Calculated properties

Within PET-OMAD-S (machine-learned potential), Ba$_2$N (R$\bar{3}$m, #166) (at 0.5 GPa) is found to have a volume per atom of 32 Å^3/atom. Experimentally, Ba2N (R-3m) at ambient pressure has a volume of 35.03 Å³/atom (293 K, diffraction).

Within r2SCAN meta-GGA, B$_2$AlN$_3$ (R3, #146) is found to have a volume per atom of 7 Å^3/atom.

ZrMoS4 (P-6m2) (+1.5% uniaxial strain along [11-20]) was studied in PBE+D3(BJ), where its volume per atom equals 19 Å^3/atom.

Bi (P4/nmm, #129) was studied in DFT-LDA (remark: doubtful), where its volume per atom equals 33 Å^3/atom. As measured, Bi (R-3m) has a volume of 35.38 Å³/atom (diffraction).

Li$_2$PdH$_4$ (I4/mmm, #139) (+3% biaxial strain in the (001) plane) was studied in r2SCAN meta-GGA, where its volume per atom equals 10 Å^3/atom.

Within PET-OMat-S (machine-learned potential), LiZnN (P4/nmm, #129) is found to have a volume per atom of 10 Å^3/atom. In the lab, LiZnN (F-43m) shows a volume of 9.67 Å³/atom (diffraction).

Na$_4$Sb$_3$Br$_3$ (Cm, #8) was studied in MACE-MPA-0 (machine-learned potential), where its volume per atom equals 36 Å^3/atom.

TiMoSi (P$\bar{6}$2m, #189) was studied in GGA-PBEsol, where its volume per atom equals 15 Å^3/atom.

Ti$_2$SeS (Pmm2, #25) (+1.2% biaxial strain in the (010) plane) was studied in GGA-PBE, where its volume per atom equals 16 Å^3/atom.

Within PET-OMAD-S (machine-learned potential), Hg4SSeTe2 (P3m1) (+0.8% uniaxial strain along [0001]) is found to have a volume per atom of 31 Å^3/atom.

CaPbTi2O6 (P4mm) was studied in r2SCAN meta-GGA, where its volume per atom equals 12 Å^3/atom.

Within PET-MAD-S 1.6 (machine-learned potential), GeSb$_2$S$_4$ (I$\bar{4}$m2, #119) is found to have a volume per atom of 23 Å^3/atom.

Within GGA-PBE, GaAl$_3$As$_4$ (P2/m, #10) (-1% biaxial strain in the (100) plane) is found to have a volume per atom of 19 Å^3/atom.

Within Stillinger-Weber (force field), CdZnSe$_2$ (P3m1, #156) is found to have a volume per atom of 25 Å^3/atom.

HgZn$_3$S$_4$ (P3m1, #156) (-1% biaxial strain in the (10-10) plane) was studied in Stillinger-Weber (force field), where its volume per atom equals 21 Å^3/atom.

Within GGA-PBEsol, TaNbCo$_4$ (P$\bar{6}$m2, #187) is found to have a volume per atom of 12 Å^3/atom.

Within PBE+D3(BJ), MgZn$_7$O$_8$ (Cm, #8) (+1% uniaxial strain along [100]) is found to have a volume per atom of 12 Å^3/atom.

Within r2SCAN meta-GGA, Al4HfGeSi2O14 (Cm) is found to have a volume per atom of 11 Å^3/atom.

Within GGA-PBE, InAl$_3$N$_4$ (P3m1, #156) (-0.5% biaxial strain in the (0001) plane) is found to have a volume per atom of 12 Å^3/atom.

Within r2SCAN meta-GGA, rock-salt LiCl (Fm-3m) (+1% biaxial strain in the (001) plane) is found to have a volume per atom of 17 Å^3/atom. As measured, unstrained LiCl (Fm-3m) has a volume of 17.00 Å³/atom (diffraction).

K$_4$BiPCl$_{12}$ (R$\bar{3}$m, #166) was studied in GGA-PBEsol, where its volume per atom equals 28 Å^3/atom.

NiAs-type PtSb (P63/mmc) was studied in MACE-MPA-0 (machine-learned potential), where its volume per atom equals 21 Å^3/atom. As measured, PtSb (P63/mmc) has a volume of 20.10 Å³/atom (diffraction).

Within GGA-PBEsol, BaPbSn2O6 (P4/mmm) is found to have a volume per atom of 14 Å^3/atom.

Zr$_3$Mo$_3$GaSn (R3, #146) (at 6 GPa) was studied in GGA-PBEsol, where its volume per atom equals 17 Å^3/atom.

Al$_2$BiSb (P$\bar{4}$m2, #115) was studied in PET-MAD-S 1.6 (machine-learned potential), where its volume per atom equals 31 Å^3/atom.

TaW$_4$Mo$_3$ (Cmmm, #65) was studied in GGA-PBEsol, where its volume per atom equals 16 Å^3/atom.

Ti2CN (Pmmm) (Pmmm order) was studied in GGA-PBEsol, where its volume per atom equals 10 Å^3/atom.

In$_2$O$_3$ (R3m, #160) was studied in PBE+D3, where its volume per atom equals 14 Å^3/atom. Experiment gives In2O3 (R-3c) a volume of 12.61 Å³/atom (diffraction).

cubic BaTiO$_3$ (-1.2% biaxial strain in the (001) plane) was studied in PET-OMat-S (machine-learned potential), where its volume per atom equals 13 Å^3/atom. Measurements on unstrained BaTiO3 (Pm-3m) find a volume of 13.61 Å³/atom (diffraction).

Sn3GeSi2N8 (Pm) (+1.5% biaxial strain in the (010) plane) was studied in PET-OMat-S+D3(BJ) (machine-learned potential), where its volume per atom equals 14 Å^3/atom.

Within GGA-PBE, Ga$_2$NP (R3m, #160) is found to have a volume per atom of 16 Å^3/atom.

In3AlN4 (Pm) was studied in GGA-PBEsol, where its volume per atom equals 14 Å^3/atom.